Computed values

GGA-PBE gives Co3NiSi8 (C2/m) (+0.5% biaxial strain in the (001) plane) a density of states within about 0.4 eV of the Fermi level of 0.286 states/eV per atom, an energy relative to the unstrained cell of 0.459 meV/atom and a mean in-plane stress, positive in tension of 1.197 GPa. GGA-PBE predicts that IrPt7Si8 (Pm) (+3% biaxial strain in the (100) plane) has a density of states within about 0.4 eV of the Fermi level of 0.283 states/eV per atom, an energy relative to the unstrained cell of 24.89 meV/atom and a mean in-plane stress, positive in tension of 8.145 GPa. PBE+D3(BJ) gives W2MoReSe8 (P3m1) ((10-10) plane strained biaxially by -1.5%) a density of states within about 0.4 eV of the Fermi level of 0.249 states/eV per atom, a largest spin moment on one atom of 0.001 μB, an energy relative to the unstrained cell of 4.189 meV/atom and a mean in-plane stress, positive in tension of -2.202 GPa. GGA-PBEsol predicts that beta-Fe2PO5 (I41/amd) (at 10 GPa) has a density of states within about 0.4 eV of the Fermi level of 0.513 states/eV per atom and a largest spin moment on one atom of 3.643 μB. In experiments on Fe2PO5 (Pnma) at ambient pressure, the ordered moment is 4.22 μB (for Fe, the larger of two iron sites, at 12.1 K).